Computed values

At the evGW@r²SCAN level, orthorhombic In2Ga2P3As (Cmm2, orthorhombic) (Cmm2 ordering) shows a computed electronic band gap of 1.57 eV. At the DFT-r2SCAN level, InAl2GaAs2Sb2 (Cm) shows a computed electronic band gap of 0.76 eV. According to vdW-DF-cx, monoclinic chromium titanium niobium nitride (Cr2TiNbN4) (Cm, monoclinic) has a magnetic moment of 0.00 μB per atom. At the DFT-PBEsol level, Pb2Sc2O5 (P4/mmm) (on the lattice of Ba2Sc2O5) shows an electron effective mass of 0.26 m_e. According to DFT-PBEsol, rhombohedral niobium gallium carbide (Nb4GaC2) (R-3m, rhombohedral) (-2% strain applied along the [11-20] axis) has a N(E) within ~0.2 eV of E_F of 0.433 states/eV per atom, a ΔE vs. the undeformed cell of 5.209 meV/atom and a stress along the uniaxial loading direction (positive for tension) of -5.960 GPa. According to DFT-r2SCAN, SrInAgSSe2 (Cmcm) has an electron effective mass of 0.13 m_e. At the DFT-PBEsol level, orthorhombic ReMoS2Te2 (Imm2, orthorhombic) (+0.8% (001) biaxial strain) shows a V/N of 21.5 Å³ per atom. According to DFT-r2SCAN, In3Ga4Sb3As4 (R3m) (at 3 GPa) has a V/N of 26.6 Å³ per atom. According to vdW-DF3-opt1, Cu3AgO4 (Pmmm) has a computed electronic band gap of 0.00 eV. At the WC level, cubic AsCu3 (Pm-3m, cubic) (remark: doubtful) shows a Fermi velocity averaged over the Fermi surface of 9.271 10⁵ m/s. According to MGGAC, cubic lithium bismuth oxide (Li3BiO4) (I-43m, cubic) has a median photon energy of the optical transitions of 8.531 eV. According to OFR2, cubic barium aluminum bismuth oxide (Ba2AlBiO6) (Fm-3m, cubic) has a V/N of 13.3 Å³ per atom. At the DFT-PBEsol level, Sc3AsS3 (Cm) shows an optical extinction coefficient at a wavelength of 193 nm of 1.262. At the DFT-r2SCAN level, trigonal intermetallic Rh2In3 (P-3m1, trigonal) shows an E_form of -0.46 eV per atom. At the DFT-r2SCAN level, hexagonal intermetallic BaRh3Cu2 (P6/mmm, hexagonal) shows an E_form of -0.04 eV per atom. At the r²SCAN+D3(BJ) level, triclinic C5H9Br4Hg2NO2 (P1, triclinic) (same cell size and shape as C5H9Cl4Hg2NO2) shows an electron effective mass of 0.83 m_e. At the DFT-HSE06 level, tetragonal intermetallic Pd6IrPt (P4/mmm, tetragonal) shows a computed electronic band gap of 0.00 eV. At the PET-MAD-S 1.6 (machine-learned potential) level, orthorhombic Cu2CaSiSe3Te (Ama2, orthorhombic) shows an isotropic aggregate V_S of 1.850 km/s and a Debye temperature Θ_D from the average sound velocity of 213.9 K. According to DFT-HSE06, orthorhombic intermetallic AlMo5 (Cmmm, orthorhombic) has a Debye temperature Θ_D from the average sound velocity of 457.2 K. According to PET-OMat-S (machine-learned potential), tetragonal cobalt tantalum silicide (Co2TaSi2) (I4/mmm, tetragonal) (+2.4% (100) biaxial strain) has a V/N of 13.1 Å³ per atom. According to DFT-HSE06, cubic rhenium silicide (Re3Si) (Fm-3m, cubic) has a lowest q = 0 optical phonon frequency ν_opt (minus sign if imaginary) of 125.4 cm-1. At the DFT (LDA) level, hexagonal titanium disulfide (P6_3/mmc, hexagonal) shows a V/N of 17.6 Å³ per atom. Measurements on TiS2 (C2/m) find a volume of 39.12 Å³/atom (diffraction). According to DFT-PBEsol, monoclinic SnAg4SiS6 (Cm, monoclinic) ([100]–[010] shear strain: +1.5%) (remark: doubtful: the gap is so narrow that the bands may be crossed or inverted) has a computed minimum direct energy gap of 0.199 eV. According to PBEsol+DMFT, tetragonal intermetallic MnFeCoPd (I-4m2, tetragonal) (remark: not the ground state) has a maximum long-time d-shell magnetic moment in the paramagnetic phase of 2.989 μB and a maximum short-time (τ = 0) d-shell moment of 3.313 μB. According to SCAN, trigonal ZrHf2S3Te3 (P3m1, trigonal) has a N(E) within ~0.2 eV of E_F of 0.229 states/eV per atom. At the r²SCAN+D4 level, monoclinic C2P4O4Se3 (C2/c, monoclinic) (remark: without LO-TO splitting) shows a top zone-centre optical mode of 1483 cm-1. According to G0W0+BSE, monoclinic C6H8N2 (P2_1/c, monoclinic) (P = 1.5 GPa) has a ground-state direct-exciton binding energy of 2.267 eV and a refractive index n at 589 nm with electron-hole interaction of 1.783. At the rSCAN level, Zr2Sn3S4Se6 (P3m1) shows a computed minimum direct energy gap of 1.026 eV. According to PET-OMAD-S (machine-learned potential), tetragonal intermetallic Ta4Ti5 (I4/mmm, tetragonal) has a lowest q = 0 optical phonon frequency ν_opt (minus sign if imaginary) of -42.30 cm-1. According to DFT-r2SCAN, ε-FeSi (P213) (+3% uniaxial strain along [110]) has a V/N of 10.9 Å³ per atom. According to revTPSS, cubic sodium phosphide (Pm-3m, cubic) has an electron effective mass of 0.19 m_e. According to HISS, monoclinic C10H4Br2N4S4 (P2_1/c, monoclinic) has a computed electronic band gap of 1.91 eV.